{"formula": "MgZnSiGeO6", "sg": "R3", "case": "-3% biaxial strain in the (0001) plane", "xc": "DFT (PBE)", "strain component in the direction normal to (0001) [%]": 1.680}
{"formula": "Mg2HgSeTe2", "sg": "I-4m2, #119", "case": "+1.2% equibiaxial strain in (001)", "xc": "DFT (PBE)", "calculated smallest direct gap [eV]": 0.701}
{"formula": "Os2BSb", "sg": "P21, #4", "xc": "DFT (PBE)", "crystallographic density D_x [g/cc]": 13.05, "average nearest-neighbor distance [Å]": 2.250, "cell length a [Å]": 4.242, "cell length b [Å]": 5.369, "length of lattice vector c [Å]": 5.741, "β (conventional cell) [°]": 93.06}
{"formula": "Mn3NiCu2Al6", "sg": "P2/m, #10", "case": "P = 6 GPa", "xc": "SCAN", "average DOS within approximately ±0.4 eV of the Fermi level [states/eV per atom]": 0.387, "electron spin polarization in an energy window around E_F [%]": -5.55, "highest spin magnetic moment among all atomic sites [Bohr magnetons]": 2.501}
{"formula": "Na6CdBr8", "sg": "Fm-3m, #225", "case": "using the Na6CdCl8 cell parameters", "xc": "PBE+D3", "CBM effective mass [m₀]": 0.39}
{"formula": "TiZrC2", "sg": "P63mc, #186", "xc": "PET-OMat-S (machine-learned potential)", "volume per atom [Å^3/atom]": 14}
{"formula": "HfNbO4", "sg": "I41/amd, #141", "case": "+1.5% equibiaxial strain in (100)", "xc": "DFT (PBE)", "volume per atom [Å^3/atom]": 11}
{"formula": "Sn2ZrS6", "sg": "P-3m1, #164", "xc": "DFT (LDA)", "E_form [eV/atom]": -1.0}
{"formula": "VWSe2Te2", "sg": "P-6m2", "xc": "rev-vdW-DF2", "calculated bandgap [eV]": 0.0}
{"formula": "HfZrNb2N4", "sg": "P2/m, #10", "case": "+0.8% equibiaxial strain in (001)", "xc": "DFT (PBEsol)", "average DOS within approximately ±0.2 eV of the Fermi level [states/eV per atom]": 0.350, "elastic strain energy [meV per atom]": 1.850, "mean in-plane stress (negative in compression) [GPa]": 3.690}
{"formula": "TiNbCu4Al2", "sg": "P4/mmm, #123", "xc": "PET-OMat-S (machine-learned potential)", "volume per atom [Å^3/atom]": 14}
{"formula": "4H-SiC", "sg": "P63mc", "case": "+4.5% biaxial strain in the (0001) plane", "xc": "DFT (LDA)", "calculated smallest direct gap [eV]": 3.084, "measured": "unstrained SiC (cubic, F-43m): smallest direct gap = 6.0 eV (300 K)"}
{"formula": "MoWO5", "sg": "Cmmm, #65", "xc": "PET-OMAD-S (machine-learned potential)", "G_VRH [GPa]": 55.56, "VRH Young's modulus [GPa]": 148.0, "highest Γ-point phonon frequency of the simulation cell [cm^-1]": 956.0, "energy relative to the I4mm ordering [meV per atom]": 35.63}
{"formula": "ZrOs2", "sg": "P63/mmc, #194", "case": "-2.4% equibiaxial strain in (0001)", "xc": "DFT (r2SCAN)", "volume per atom [Å^3/atom]": 16, "measured": "unstrained ZrOs2 (P63/mmc): volume = 16.57 Å³/atom (diffraction)"}
{"formula": "BaCd2P2", "sg": "P-3m1, #164", "case": "+1.6% equibiaxial strain in (0001)", "xc": "DFT (PBEsol)", "direction-averaged hole mass m_h (harmonic mean) [m₀]": 0.126}
{"formula": "InGa3Al2N6", "sg": "Cm, #8", "xc": "PET-OMAD-S+D3(BJ) (machine-learned potential)", "G_VRH [GPa]": 89.48, "VRH Young's modulus [GPa]": 230.7}
{"formula": "PtTa2S4Se2", "case": "sheet", "xc": "DFT (r2SCAN)", "average DOS within approximately ±0.2 eV of the Fermi level [states/eV per atom]": 0.147}
{"formula": "C15 YAl2", "case": "-1% equibiaxial strain in (001)", "xc": "PW91", "volume per atom [Å^3/atom]": 20}
{"formula": "MoSi2-type Au2Al", "sg": "I4/mmm, #139", "case": "P = 4 GPa", "xc": "DFT (PBEsol)", "volume strain ε_V [%]": -2.402}
{"formula": "Co4GeSi3", "sg": "R3", "case": "+2% biaxial strain in the (10-10) plane", "xc": "DFT (PBEsol)", "calculated bandgap [eV]": 0.0}
{"formula": "ZrSe2", "case": "sheet, in-plane uniaxial ε = +1.5%, ⊥ shortest lattice translation", "xc": "DFT (r2SCAN)", "calculated smallest direct gap [eV]": 1.305}
{"formula": "Na2H8AsPO10", "sg": "Pm", "xc": "LAK", "calculated smallest direct gap [eV]": 4.966}
{"formula": "IrNi3Si8", "sg": "R-3m", "case": "+2.4% biaxial strain in the (0001) plane", "xc": "DFT (PBE)", "strain component in the direction normal to (0001) [%]": -1.493}
{"formula": "Ta2Ag", "sg": "P-3m1", "xc": "EAM (force field)", "remark": "doubtful: it relaxed to a cell whose proportions differ from the given one's by over 8%", "lowest ω_opt(Γ) (< 0 if imaginary) [cm^-1]": 78.51}